Calculations on Ba₂Zn₄AlSn₃ (space group No. 115) with r²SCAN yield a lattice constant a of 4.631 Å, a lattice constant c of 11.48 Å, a density of 6.200 g/cm³, a mean distance to the nearest neighbour of 2.901 Å and a mean distance from Ba to its 16 nearest neighbours of 3.617 Å. With GGA-PBEsol, we obtain for a Cd-on-Ag substitution (Cd_{Ag}) (3-fold site) in Ag₂VAsO₆ (space group No. 2) (1 out of 8) a lattice constant a of 6.220 Å, a lattice constant b of 6.450 Å, a lattice constant c of 7.234 Å, a mean distance from the doped site to its 2 nearest neighbours of 2.194 Å and a change in volume per atom of -0.307 %. Calculations on delta-Pd₂Al₃ with r²SCAN (remark: doubtful: the k-mesh, or the interpolation on it, may be too coarse) yield a lattice constant a of 4.204 Å and a lattice constant c of 5.190 Å. In the lab, it shows a = 4.227, c = 5.167 Å (δ). Calculations on a Cr-on-B substitution (Cr_{B}) in chalcopyrite CuBSe₂ (1 out of 10) with r²SCAN yield a lattice constant a of 5.288 Å, a lattice constant c of 9.932 Å, a mean distance from the doped site to its 4 nearest neighbours of 2.392 Å and a change in volume per atom of 2.734 %. With r²SCAN, we obtain for a 2D sheet of Bi₂S₂Se a lattice constant a of 4.078 Å and a height between the outermost atoms of 6.761 Å. Calculations on an Ag-on-Ru substitution (Ag_{Ru}) (site 1 of 2) in Ru₃Rh₂CoAl₆ (space group No. 12) (1 out of 6) with r²SCAN yield a lattice constant a of 7.270 Å, a lattice constant b of 12.60 Å, a lattice constant c of 4.200 Å, a mean distance from the doped site to its 8 nearest neighbours of 2.674 Å and a change in volume per atom of 1.363 %. Calculations on BaNb₂O₆ (space group No. 55) with r²SCAN yield a lattice constant a of 6.127 Å, a lattice constant b of 10.47 Å and a lattice constant c of 3.899 Å. With GGA-PBEsol, we obtain for a (112̄0) thin film of K₂CuCoH₆ (film thickness ~11 Å, plane indexed on the ordered lattice) a lattice constant a of 4.645 Å, a lattice constant b of 9.614 Å and a height between the outermost atoms of 10.11 Å. Calculations on an Y-on-In substitution (Y_{In}) (6-fold site) in Ni₂In₃ (space group No. 164) (11.1% Y doping) with r²SCAN yield a lattice constant a of 4.468 Å, a lattice constant c of 5.254 Å, a mean distance from the doped site to its 6 nearest neighbours of 2.754 Å and a change in volume per atom of 3.237 %. With r²SCAN, we obtain for Li₂BaMg₂Si₂ (space group No. 166) a lattice constant a of 4.568 Å and a lattice constant c of 26.18 Å. Measurements on it find a = 4.578, c = 26.052 Å (293 K, diffraction). Calculations on α-cristobalite BeF2 (space group P41212) with r²SCAN yield a lattice constant a of 4.691 Å and a lattice constant c of 6.345 Å. With r²SCAN, we obtain for Pd5SnSi (space group P4/mmm) a lattice constant a of 3.974 Å and a lattice constant c of 6.937 Å. As measured, it has a = 3.95, c = 6.959 Å (cell quoted from ICSD entry 649621). Calculations on an As-on-Te substitution (As_{Te}) in MgTe (space group No. 44) (+0.5% (110) epitaxial strain, dopant fraction 1/16) with GGA-PBEsol yield a lattice constant a of 4.474 Å, a lattice constant b of 4.577 Å, a lattice constant c of 6.473 Å, a mean distance from the doped site to its 4 nearest neighbours of 2.587 Å and a change in volume per atom of -1.295 %. With GGA-PBEsol, we obtain for a vanadium-on-Zr substitution in Zr₂PtGa₂ (space group No. 127) (1 out of 12) a lattice constant a of 6.470 Å, a lattice constant c of 4.118 Å, a mean distance from the doped site to its 15 nearest neighbours of 3.044 Å and a change in volume per atom of -1.199 %. With HSE06+D3, we obtain for Sc₂CF₂ (space group No. 164) a lattice constant a of 3.281 Å, a density of 3.683 g/cm³, a mean distance to the nearest neighbour of 2.211 Å and a mean spacing of the layers of 6.768 Å. Calculations on Ca2AgCu3Sn4 (space group C222) with r²SCAN yield a lattice constant a of 6.218 Å, a lattice constant b of 6.240 Å and a lattice constant c of 11.21 Å. With r²SCAN, we obtain for Mg₂Zn₃Ga₄ (space group No. 69) a lattice constant a of 5.137 Å, a lattice constant b of 8.654 Å, a lattice constant c of 13.86 Å, a density of 5.645 g/cm³, a mean distance to the nearest neighbour of 2.665 Å and a shortest distance between two atoms of 2.516 Å. Calculations on Ge₂VF₈ (space group No. 12) with rVV10 yield a lattice constant a of 13.28 Å, a lattice constant b of 5.371 Å and a lattice constant c of 4.789 Å. With r²SCAN, we obtain for a Si-on-P substitution (Si_{P}) (site 2 of 2) in Al₃PSb₂ (space group No. 156) (1 out of 8) a lattice constant a of 4.194 Å, a lattice constant c of 20.79 Å, a mean distance from the doped site to its 4 nearest neighbours of 2.465 Å and a change in volume per atom of 0.310 %. Calculations on an Ag-on-Sc substitution (Ag_{Sc}) in wolframite-type ScTaO₄ (space group No. 13) (25% Ag doping) with HSE yield a lattice constant a of 4.797 Å, a lattice constant b of 5.711 Å, a lattice constant c of 5.127 Å, a mean distance from the doped site to its 6 nearest neighbours of 2.151 Å and a change in volume per atom of 0.752 %. Calculations on a C-on-B substitution (C_{B}) in orthorhombic RuB₂ (1 out of 16) with r²SCAN yield a lattice constant a of 2.864 Å, a lattice constant b of 4.626 Å, a lattice constant c of 4.051 Å, a mean distance from the doped site to its 3 nearest neighbours of 1.643 Å and a change in volume per atom of -0.213 %. Calculations on Ta substituting for Sn in Cu3Sn (space group P63/mmc) (1 in 6) with r²SCAN yield a lattice constant a of 5.464 Å, a lattice constant c of 4.309 Å, a mean distance from the doped site to its 12 nearest neighbours of 2.682 Å and a change in volume per atom of -0.914 %. Calculations on P substituting for C (next to 1 Cr and 5 Mo) in Mo5CrC6 (space group Imm2) (1 in 12) with r²SCAN yield a lattice constant a of 2.916 Å, a lattice constant b of 16.92 Å, a lattice constant c of 5.049 Å, a mean distance from the doped site to its 6 nearest neighbours of 2.282 Å and a change in volume per atom of 3.582 %. Calculations on a Nb-on-Ti substitution (Nb_{Ti}) (site 4 of 4) in Ti₈CN₄ (space group No. 115) (1 out of 16) with r²SCAN yield a lattice constant a of 4.208 Å, a lattice constant c of 8.623 Å, a mean distance from the doped site to its 3 nearest neighbours of 2.167 Å and a change in volume per atom of 0.510 %. With r²SCAN, we obtain for a Bi-on-Ga substitution (Bi_{Ga}) in SC16 GaAs (1 out of 16) a lattice constant a of 7.024 Å, a mean distance from the doped site to its 4 nearest neighbours of 2.795 Å and a change in volume per atom of 2.665 %. Calculations on Fe substituting for Co (site 1 of 4) in Co3Pd2 (space group P-6m2) (5.56% Fe) with GGA-PBEsol yield a lattice constant a of 2.613 Å, a lattice constant c of 20.84 Å, a mean distance from the doped site to its 12 nearest neighbours of 2.567 Å and a change in volume per atom of 0.273 %. Calculations on a Cl-on-S substitution (Cl_{S}) (next to 1 Sn and 2 Ti) in a sheet of Hf₂Ti₂SnS₁₀ (1 out of 30) with r²SCAN yield a lattice constant a of 3.577 Å, a lattice constant b of 31.14 Å, a height between the outermost atoms of 3.019 Å, a mean distance from the doped site to its 3 nearest neighbours of 2.693 Å and a change in area per atom of 0.295 %. Calculations on a Zn-on-Mg substitution (Zn_{Mg}) in chalcopyrite MgSiP₂ (1 out of 8) with HSE yield a lattice constant a of 5.670 Å, a lattice constant c of 10.26 Å, a mean distance from the doped site to its 4 nearest neighbours of 2.457 Å and a change in volume per atom of -0.922 %. With r²SCAN, we obtain for Sr₂RuGa₆ (space group No. 147) a lattice constant a of 6.017 Å and a lattice constant c of 5.840 Å. With r²SCAN, we obtain for Sr₂MgAu₃Al₄ (space group No. 21) a lattice constant a of 6.288 Å, a lattice constant b of 6.295 Å and a lattice constant c of 11.01 Å. With HSE, we obtain for MgCdZn₂O₄ (space group No. 121) a lattice constant a of 4.727 Å and a lattice constant c of 9.271 Å. With rev-vdW-DF2, we obtain for I substituting for Se (site 3 of 4) in W3VSe8 (space group P-6m2) (1 in 24) a lattice constant a of 3.317 Å, a lattice constant c of 26.02 Å, a mean distance from the doped site to its 3 nearest neighbours of 2.793 Å and a change in volume per atom of 0.302 %.